First-principles data

Formula, Space group, Method, Remark, Result, experimental value
chalcopyrite MgSiP2, I-42d, r2SCAN+D3, -, unit-cell parameter a 5.699 angstrom; c-axis length 10.123 angstrom, "a = 5.72, c = 10.11 Å"
H3PO4, P21/c, BLYP, it relaxed far from the starting structure, unit-cell parameter a 6.125 angstrom; lattice parameter b 4.894 angstrom; c-axis length 19.937 angstrom; crystallographic angle β 89.00 degrees, -
smithsonite (ZnCO3), R-3c, RPBE, -, unit-cell parameter a 4.760 angstrom; c-axis length 15.631 angstrom, "a = 4.66, c = 14.99 Å (smithsonite)"
Sr2ZnSn2OS6, P-421m, optB86b-vdW, -, unit-cell parameter a 9.668 angstrom; c-axis length 6.327 angstrom, "a = 9.664, c = 6.33 Å (tetragonal)"
hexagonal Pd2Ge, P-62m, r2SCAN+rVV10, -, unit-cell parameter a 6.649 angstrom; c-axis length 3.494 angstrom, "a = 6.712, c = 3.408 Å (Fe2P type)"
Ba3Er2P4S16, Pbcn, r2SCAN, -, unit-cell parameter a 19.251 angstrom; lattice parameter b 10.324 angstrom; c-axis length 12.657 angstrom, "a = 19.078, b = 10.241, c = 12.568 Å (293 K, diffraction, on the paper's own axes)"
ScRh3, Pm-3m, PBEsol, -, unit-cell parameter a 3.871 angstrom, a = 3.909 Å (diffraction)
GdPt, Pnma, vdW-DF-cx, -, unit-cell parameter a 7.050 angstrom; lattice parameter b 4.484 angstrom; c-axis length 5.571 angstrom, "a = 7.088, b = 4.499, c = 5.591 Å (polycrystal, diffraction, on the paper's own axes)"
defect chalcopyrite HgIn2Te4, I-4, PBE0, -, unit-cell parameter a 6.350 angstrom; c-axis length 12.540 angstrom, "a = 6.186, c = 12.37 Å (defect chalcopyrite (uncertain), 298 K)"
alpha-KHF2, -, PBEsol, -, unit-cell parameter a 5.626 angstrom; c-axis length 6.761 angstrom, "a = 5.67, c = 6.81 Å (tetragonal)"
Mn3B4, Immm, revTPSS, -, unit-cell parameter a 2.934 angstrom; lattice parameter b 2.952 angstrom; c-axis length 12.590 angstrom, "a = 2.96, b = 3.032, c = 12.86 Å (diffraction, on the paper's own axes)"
Ce8Sb2S15, I41cd, LDA, -, unit-cell parameter a 15.253 angstrom; c-axis length 19.091 angstrom, "a = 15.787, c = 19.799 Å (293 K, diffraction)"
cubic Laves phase LaRu2, -, r2SCAN, -, unit-cell parameter a 7.689 angstrom, a = 7.702 Å (experimental value quoted from Compton and Matthias)
farringtonite Mg3(PO4)2, P21/c, r2SCAN, -, unit-cell parameter a 5.085 angstrom; lattice parameter b 8.208 angstrom; c-axis length 8.847 angstrom; crystallographic angle β 120.93 degrees, "a = 5.075, b = 8.236, c = 8.831 Å (powder XRD, on the paper's own axes)"
SrCrO4, P21/c, HSE06+D3, -, unit-cell parameter a 6.684 angstrom; lattice parameter b 7.336 angstrom; c-axis length 8.532 angstrom; crystallographic angle β 126.61 degrees, "a = 7.065, b = 7.376, c = 6.741 Å (monazite-type, P21/n setting, powder XRD, on the paper's own axes)"
hcp Y, P63/mmc, vdW-DF3-opt2, -, unit-cell parameter a 3.612 angstrom; c-axis length 5.605 angstrom, a = 3.647 Å